DFT results

[HSE06] MgZn2O3 (P3m1), silver on the zinc site (Ag_Zn) (site 4 of 4), on 1 of 16 sublattice sites: calculated maximum gap around the Fermi energy = 1.814 eV, calculated energy gap between occupied and unoccupied states = 0.000 eV, total spin magnetic moment of the cell = 1 μB, largest single-site spin moment (m_max) = 0.274 μB; vs experiment: MgZn2O3 (alloy, P63mc): band gap = 3.99 eV (film, optical transmission)